Computed values

| formula | symmetry | case | method | remark | result | experiment |
|---|---|---|---|---|---|---|
| Sn2SSe | - | sheet, +1.2% uniaxial strain along a shortest lattice vector | HSE06@PBE | - | IP 4.52 eV | - |
| orthorhombic CdO₄S | Cmcm, orthorhombic | - | LDA | - | atomic volume 11.7 Å3/atom | CdO4S (Pmn21): volume 12.12 Å³/atom (diffraction) |
| β-GaSe | P63/mmc | - | PBE+D3(BJ) | doubtful | static relative permittivity 10.1 | static permittivity 10.6 (hexagonal, in the basal plane) |
| hexagonal S₄SbV | P-6m2, hexagonal | - | r²SCAN+rVV10 | - | computed Eg 0.00 eV | - |
| hexagonal diamond Si | P6₃/mmc, hexagonal | +0.5% strain applied along the [1-100] axis | GGA-PBEsol | - | mean strain normal to the load axis -0.098 % | - |
| tetragonal Ge₃PtSe₃Te | P4/mmm, tetragonal | -2% strain applied along the [110] axis | r²SCAN | doubtful | density of states N(E) averaged over approximately EF ± 0.2 eV 0.221 states/eV per atom | - |
| tetragonal TiTaAgCu₂ intermetallic | I4mm, tetragonal | - | LAK | - | atomic volume 15.9 Å3/atom | - |
| monoclinic Hf₂TaNbN₄ (hafnium tantalum niobium nitride) | P2/m, monoclinic | P = 8 GPa | GGA-PBEsol | - | density of states N(E) averaged over approximately EF ± 0.2 eV 0.327 states/eV per atom | - |